DFT results

TaW3Se8 [P-6m2], -2% uniaxial strain along [11-20] by GFN1-xTB (tight binding) => electronic DOS in a window of about ±0.4 eV centered on the Fermi energy 0.351 states/eV per atom, strain-induced change in total energy 3.686 meV per atom, tension-positive uniaxial stress -3.036 GPa
Al$_{3}$Hf$_{2}$Ru [P6$_{3}$/mmc], [11$\bar{2}$0] axis strained uniaxially by +1.2% by HSEsol => electronic DOS in a window of about ±0.4 eV centered on the Fermi energy 0.531 states/eV per atom, strain-induced change in total energy 1.355 meV per atom, tension-positive uniaxial stress 2.353 GPa
ReSnTeS$_2$Se [Cm, no. 8], under biaxial strain of +1.5% in the (010) plane by hybrid DFT (HSE06) => electronic DOS in a window of about ±0.4 eV centered on the Fermi energy 0.274 states/eV per atom
Fe$_{3}$Ni$_{6}$PdPt$_{2}$ [Pmm2] by DFT-PBEsol => electronic DOS in a window of about ±0.4 eV centered on the Fermi energy 0.939 states/eV per atom, near-E$_{F}$ spin polarization -56.86 %, maximum local spin moment 3.016 Bohr magnetons
AgFe$_{2}$Ga$_{3}$ [P4/mmm], spin-unpolarized by PBEsol+SOC => electronic DOS in a window of about ±0.4 eV centered on the Fermi energy 0.950 states/eV per atom, total energy with respect to the ferromagnetically initialised solution 8.96 meV per Fe atom
PuNi2Si2 [I4/mmm] by DFT (LDA) => electronic DOS in a window of about ±0.4 eV centered on the Fermi energy 1.688 states/eV per atom, maximum local spin moment 4.603 Bohr magnetons
ω-B$_{2}$W by MS-PBEl => electronic DOS in a window of about ±0.4 eV centered on the Fermi energy 0.269 states/eV per atom
Fe3N [P6322], spins up-down-up-down by vdW-DF2 => electronic DOS in a window of about ±0.4 eV centered on the Fermi energy 1.428 states/eV per atom, maximum local spin moment 1.919 Bohr magnetons, ΔE vs. the FM-start solution 144.5 meV per Fe atom; vs observed: Fe3N (P6322): ordered moment = 2 μB (powder, for Fe, SQUID magnetometry)
Cu$_{3}$NiTa$_{12}$ [I4/mmm] by DFT-PBEsol => electronic DOS in a window of about ±0.4 eV centered on the Fermi energy 0.852 states/eV per atom
ZnHg3P8 [C2/m], +1.5% biaxial strain in the (100) plane by rev-vdW-DF2 (remark: doubtful: a label or description may not fit the structure that was computed) => electronic DOS in a window of about ±0.4 eV centered on the Fermi energy 0.181 states/eV per atom
HfSi$_{8}$Ti$_{2}$Zr [Pm], -1.6% (100) biaxial strain by DFT (r2SCAN) => electronic DOS in a window of about ±0.4 eV centered on the Fermi energy 0.263 states/eV per atom, strain-induced change in total energy 6.775 meV per atom, mean in-plane stress (negative in compression) -4.373 GPa
CoNi5O8 [F-43m], +2% biaxial strain in the (111) plane by DFT-PBEsol (remark: doubtful) => electronic DOS in a window of about ±0.4 eV centered on the Fermi energy 0.485 states/eV per atom, near-E$_{F}$ spin polarization -77.02 %, maximum local spin moment 2.269 Bohr magnetons, strain-induced change in total energy 6.741 meV per atom, mean in-plane stress (negative in compression) 5.988 GPa